Computed values

We ran SevenNet-l3i5+D3(BJ) (machine-learned potential) on Mg$_{2}$Cd$_{3}$S$_{5}$ (Imm2) (biaxial ε$_{∥}$ = +2%, (100) plane) and found that its volume is 24.4 Å³/atom.

We ran PBEsol+D3 on Zn$_{2}$SeS (Cm) and found that its volume is 20.6 Å³/atom.

When Ba2GaNbO6 (Fm-3m) is calculated with DFT (r2SCAN), the density is 6.755 g/cm^3, the average distance from each atom to its closest neighbor is 2.175 Å, the a-axis lattice constant is 8.064 Å and the Nb-site bond length averaged over the 6 nearest neighbours is 2.003 Å.

We ran DFT (r2SCAN) on AlGaTa2O8 (Cm) and found that its density is 6.712 g/cm^3, its average distance from each atom to its closest neighbor is 1.876 Å, its a-axis lattice constant is 12.30 Å, its lattice parameter b is 3.795 Å, its cell parameter along the c axis is 6.527 Å and its interaxial angle β in the conventional cell is 107.7 °.

We ran WC on VCoSb (F$\bar{4}$3m) (at 2.5 GPa) and found that its density of states within about 0.2 eV of the Fermi energy is 1.249 states/eV per atom, its average band velocity magnitude at E$_{F}$ is 1.121 10⁵ m/s, its spin polarization around the Fermi energy is 95.27 % and its maximum local spin moment is 1.007 μB.

When Mo$_{5}$As$_{2}$P$_{3}$ (P$\bar{6}$m2) is calculated with r2SCAN+SOC, the computed VBM–CBM gap is 0.00 eV.

In experiments on unstrained Li3CeBi2 (P-3m1), the volume is 23.63 Å³/atom (200 K, diffraction). When Li3CeBi2 (No. 164) ((10-10) plane strained biaxially by -1.5%) is calculated with hybrid DFT (HSE06), the volume is 23.3 Å³/atom.

When MgBeSbH (P3m1) is calculated with PBEsol+D3(BJ), the computed VBM–CBM gap is 0.00 eV.